formula; space group; case; functional; remark; net magnetic moment μ [Bohr magnetons per atom]; observed
CoNi; P4/mmm, #123; m/n superlattice, m = 3, n = 3; LDA (VWN); -; 1.08; CoNi (alloy, Fm-3m): saturation moment per atom = 1.235 μB (magnetic induction)
NaCuMnTeSe; P3m1, #156; m/n superlattice, m = 2, n = 2; BEEF-vdW; -; 1.00; -
FeCo2Al; Fm-3m; -; DFT-PBEsol; -; 1.23; saturation moment per atom = 1.38 μB
Fe2CuCo2NiCd2; P-4m2; -; DFT (r2SCAN); -; 1.22; -
WPtRhCo; Ama2, #40; m/n superlattice, m = 1, n = 1; DFT-PBEsol; -; 0.10; -
Cd₄CoCu₃; P4/mmm, #123; -; hybrid DFT (HSE06); -; 0.24; -
NbRuCoAl; F4̄3m, #216; -; DFT (r2SCAN); -; 0.25; -
L10 NiPt; P4/mmm; -; mBEEF; -; 0.63; Ni0.5Pt0.5 (alloy, Fm-3m): saturation moment per atom = 0.22 μB (average moment per atom)
La2MnRh2; Immm; -; DFT-PBEsol; -; 0.68; -
WMnO₄; Cmcm, #63; -; mTASK; not the ground state; 0.83; -
CrSCl; -; sheet, two layers, turned 180°, Cl over Cl; TM; -; 1.00; -
Co2Cu2NiAg; Amm2; 1 + 1 superlattice; vdW-DF-cx; -; 0.64; -